{"compound": "RbCaF3", "space_group": "Pm-3m, No. 221", "method": "PBE", "unit-cell edge length a [Å]": 4.514, "experiment": "a = 4.455 Å"}
{"compound": "A15 V3Si", "space_group": "Pm-3n", "method": "BLYP", "unit-cell edge length a [Å]": 4.754, "experiment": "a = 4.741 Å (A15, polycrystal, stoichiometric, arc-melted, powder x-ray diffraction)"}
{"compound": "rutile-type NiF2", "method": "r²SCAN+D4", "m_spin(Ni) [μ_B]": 1.70, "experiment": "ordered moment 1.99 μB (rutile, powder, for Ni, neutron diffraction)"}
{"compound": "rock-salt BaO", "method": "PBE+D3", "B0 [GPa]": 73, "experiment": "bulk modulus 69 GPa (NaCl type)"}
{"compound": "rock-salt NaBr", "space_group": "Fm-3m, No. 225", "method": "PBE0", "highest zone-centre mode frequency (LO/TO splitting included) [cm-1]": 202, "longitudinal optical phonon frequency at the Γ point [cm-1]": 202, "experiment": "zone-centre LO phonon 209 cm⁻¹ (infrared reflectivity oscillator fit)"}
{"compound": "rock-salt NaF", "space_group": "Fm-3m, No. 225", "method": "HSE06+D3", "B0 [GPa]": 58, "experiment": "bulk modulus 46.7 GPa (villiaumite, piston-cylinder compression)"}
{"compound": "rock-salt CaSe", "space_group": "Fm-3m", "method": "AM05", "TO(Γ) frequency [cm-1]": 176, "experiment": "zone-centre TO phonon 168 cm⁻¹"}
{"compound": "monoclinic double perovskite Sr2YbNbO6", "method": "LDA", "average volume per atom [Å³/atom]": 13.2, "experiment": "volume 13.83 Å³/atom (295 K, diffraction)"}
{"compound": "CaGa2O4", "space_group": "Pna2_1, No. 33", "method": "r²SCAN+rVV10", "average volume per atom [Å³/atom]": 12.8, "experiment": "volume 12.69 Å³/atom (diffraction)"}
{"compound": "ferroelectric LiTaO3", "method": "revPBE+D3", "speed of sound for longitudinal waves [km/s]": 5.77, "shear sound velocity [km/s]": 3.43, "Debye temperature θD [K]": 515, "experiment": "longitudinal speed of sound 6.19 km/s, transverse speed of sound 3.6 km/s, Debye temperature 504 K (from elastic constants, tantalum-rich crystal)"}
{"compound": "tetragonal KO2", "method": "PBE+D3", "unit-cell edge length a [Å]": 3.901, "c lattice constant [Å]": 6.679, "experiment": "a = 5.72 Å (C11a type, tetragonal, face-centred tetragonal cell setting)"}
{"compound": "Li2Mo2O5(SeO3)2", "space_group": "Pmn2_1, No. 31", "method": "HSE06", "calculated smallest direct gap [eV]": 3.82}